CaMgCu₂Al₂ (#65) was studied in DFT-PBEsol, where its volume equals 17.9 Å3/atom. Ta₃Mo₃N₄ (#99) was studied in r2SCAN+rVV10, where its volume equals 11.5 Å3/atom. CaCuGe₂O₆ (#15) was studied in r2SCAN+U+rVV10, where its volume equals 11.8 Å3/atom. Experimentally, CaCuGe2O6 (P21/c) has a volume of 11.77 Å³/atom (328 K, diffraction). Within DFT-r2SCAN, ScRhZrRuTe2 (R3m) is found to have a volume of 20.7 Å3/atom. Y₅Ni₁₀Cu₂ (#44) (spin-unpolarized) was studied in DFT-r2SCAN, where its volume equals 15.6 Å3/atom. Within DFT-r2SCAN, Sc₂ON (#141) is found to have a volume of 11.2 Å3/atom. Within r2SCAN+rVV10, ordered MgSn₀.₂₅Ge₂.₇₅Se₆ (#3) is found to have a volume of 24.7 Å3/atom. Cs₂Pt (#194) was studied in r2SCAN+rVV10, where its volume equals 36.0 Å3/atom. AgPO₃ (#15) was studied in DFT-r2SCAN, where its volume equals 13.1 Å3/atom. Measurements on AgPO3 (P21/c) find a volume of 13.11 Å³/atom (diffraction). B8 MgTe was studied in r2SCAN+rVV10, where its volume equals 26.0 Å3/atom. In the lab, MgTe (P63mc) shows a volume of 33.00 Å³/atom (diffraction). Within r2SCAN+rVV10, GeSi₄H₂Br (#12) is found to have a volume of 21.3 Å3/atom. Mn₇Si₂B₆ (#119) was studied in DFT-r2SCAN, where its volume equals 8.9 Å3/atom. Ge₅O(AsO₄)₆ (#148) was studied in r2SCAN+rVV10, where its volume equals 13.9 Å3/atom. GeTe (I4/mmm) was studied in DFT-PBEsol, where its volume equals 27.9 Å3/atom. Measurements on GeTe (Fm-3m) find a volume of 27.27 Å³/atom (diffraction). Within DFT-r2SCAN, ScV₂O₄ (#141) is found to have a volume of 11.2 Å3/atom. Within DFT-HSE06, AlCrO3 (R32) is found to have a volume of 9.0 Å3/atom. CaCu5-type LaNi₅ was studied in DFT-r2SCAN, where its volume equals 14.0 Å3/atom. In experiments on it, the volume is 14.42 Å³/atom (diffraction). Y₂AlO₄I (#57) was studied in r2SCAN+rVV10, where its volume equals 14.8 Å3/atom. Os7Si8 (R3) was studied in DFT-r2SCAN, where its volume equals 13.7 Å3/atom. LaAg2AlS4 (I222) was studied in DFT-r2SCAN, where its volume equals 21.6 Å3/atom. SrLa₃Sb₄ (#65) was studied in r2SCAN+rVV10, where its volume equals 35.4 Å3/atom. Mg2SiO4 (Fd-3m) was studied in r2SCAN+rVV10, where its volume equals 9.3 Å3/atom. As measured, it has a volume of 9.36 Å³/atom (diffraction). KFeO₂ (#15) was studied in r2SCAN+U, where its volume equals 17.7 Å3/atom. In the lab, KFeO2 (Pbca) shows a volume of 15.55 Å³/atom (diffraction). VO₂Cl (#85) was studied in r2SCAN+rVV10, where its volume equals 17.6 Å3/atom. Within DFT-r2SCAN, Ca3Ga2Ge4O14 (P321) is found to have a volume of 12.2 Å3/atom. Within r2SCAN+rVV10, PtGeTe (#198) is found to have a volume of 20.6 Å3/atom. La₇AgCu₁₆O₃₂ (#3) was studied in r2SCAN+U, where its volume equals 11.9 Å3/atom. Within DFT-r2SCAN, Cs3Ni2Se4 (P-1) is found to have a volume of 34.2 Å3/atom. Within r2SCAN+rVV10, ordered HgTe₀.₇₅Se₀.₂₅ (#31) is found to have a volume of 33.3 Å3/atom. Within DFT-HSE06, Mg₃₈GeO₄₀ (#10) is found to have a volume of 9.4 Å3/atom. Ba₇MgIr₈F₄₈ (#1) was studied in DFT-r2SCAN, where its volume equals 14.3 Å3/atom. ordered CoGa₀.₅Al₀.₅ (#225) was studied in r2SCAN+rVV10, where its volume equals 11.4 Å3/atom.